Simulation summary

IrGe (space group Pnma), (001) surface, 6.3 Å film
functional: r2SCAN+rVV10
work function φ: 4.90 eV

TiSi (space group P6$_3$/mmc), (10$\bar{1}$0)-oriented surface, 8.9 Å film
functional: PBE
work function φ: 4.39 eV

AgIn (space group C2/m), (100)-oriented surface, 14.4 Å film
functional: PBE
work function φ: 4.00 eV

Co$_2$NiSi$_6$ (space group I4/mmm), (100)-oriented surface, 5.6 Å film
functional: r²SCAN
remark: doubtful: the cells may differ in a second way, such as a distortion that only some of them made, so their differences needn't come from the stated change
work function φ: 4.88 eV

1T'-MoTe$_2$, atomically thin sheet, 3 layers
functional: r²SCAN
work function φ: 4.59 eV
experiment: MoTe2 (1T' (monoclinic), P21/m): work function 4.5 eV (film, UPS)

CoCu (space group P$\bar{3}$m1), (10$\bar{1}$0)-oriented surface, 6.5 Å film
functional: PBE
work function φ: 4.05 eV

LiCa$_2$Mg (space group Fm$\bar{3}$m), (110)-oriented surface, 8.4 Å film
functional: PBE
work function φ: 2.91 eV

face-centered cubic Pt, (001)-oriented surface, 13.7 Å film
functional: PBEsol
work function φ: 5.79 eV
experiment: Pt (fcc (A1), Fm-3m): work function 5.3 eV (thermionic)